CaV₄O₉ (No. 85) / HISS / computed E_g (HISS): 5.33 eV / computed E_g^dir − E_g (HISS): 0.00 eV
Be₂Ge₂AsP₃ (No. 5) / HISS / computed E_g (HISS): 1.78 eV / computed E_g^dir − E_g (HISS): 0.34 eV
spinel CdIn₂S₄ / HISS / computed E_g (HISS): 2.75 eV / computed E_g^dir − E_g (HISS): 0.13 eV [measured: band gap 2.3 eV (thiospinel, powder, UV-vis/NIR diffuse reflectance)]
Ba2CaWO6 (I4/m) / HISS / computed E_g (HISS): 5.04 eV / computed E_g^dir − E_g (HISS): 0.02 eV [measured: band gap 3.6 eV (powder, diffuse reflectance)]
Li2CdSiO4 (Pnma) / HISS / computed E_g (HISS): 5.55 eV / computed E_g^dir − E_g (HISS): 0.19 eV
Li₂ZnSiS₄ (No. 121) / HISS / computed E_g (HISS): 4.54 eV / computed E_g^dir − E_g (HISS): 0.13 eV [measured: Li2ZnSiS4 (orthorhombic): band gap 3.9 eV]
In4GeS4 (Pa-3) / HISS / computed E_g (HISS): 2.40 eV / computed E_g^dir − E_g (HISS): 0.00 eV
TlScS₂ (No. 194) / HISS / computed E_g (HISS): 1.59 eV / computed E_g^dir − E_g (HISS): 1.52 eV [measured: band gap 1.51 eV (optical)]
ZnCN₂ (No. 122) / HISS / computed E_g (HISS): 5.55 eV / computed E_g^dir − E_g (HISS): 0.41 eV [measured: band gap 4.32 eV (indirect gap)]
Rb₂SiS₃ (No. 12) / HISS / computed E_g (HISS): 4.38 eV / computed E_g^dir − E_g (HISS): 0.08 eV
CdZn₂Se₃ (No. 9) / HISS / computed E_g (HISS): 2.49 eV / computed E_g^dir − E_g (HISS): 0.00 eV
ZnGaPS (R3m) / HISS / computed E_g (HISS): 3.12 eV / computed E_g^dir − E_g (HISS): 0.20 eV